First-principles data

PET-OMAD-S (machine-learned potential) gives Sc5InN6 [P2/m] (+2% uniaxial strain along [010]) an atomic volume of 11.5 Å^3/atom.
PBE gives WSiC2 [Pm] (+1% uniaxial strain along [010]) an atomic volume of 11.8 Å^3/atom.
LDA predicts that InBN2 [P3m1] has an atomic volume of 10.0 Å^3/atom.
r2SCAN predicts that In5PAs4 [I-4m2] (+3% uniaxial strain along [110]) has an atomic volume of 28.2 Å^3/atom.
PET-OMat-S (machine-learned potential) predicts that ZrSi [P63/mmc] (biaxial ε∥ = -1.6%, (0001) plane) has an atomic volume of 20.4 Å^3/atom. When unstrained ZrSi (Cmcm) is measured, the volume is 17.49 Å³/atom (diffraction).
LAK gives KMgBi [P4/nmm] an atomic volume of 34.5 Å^3/atom.
PBEsol gives Cd2HgS3 [I-4m2] (biaxial ε∥ = +2%, (001) plane) an atomic volume of 25.2 Å^3/atom.
PET-MAD-S 1.6 (machine-learned potential) gives rock-salt AgCl [Fm-3m] an atomic volume of 21.5 Å^3/atom. As measured, it has a volume of 21.33 Å³/atom (diffraction).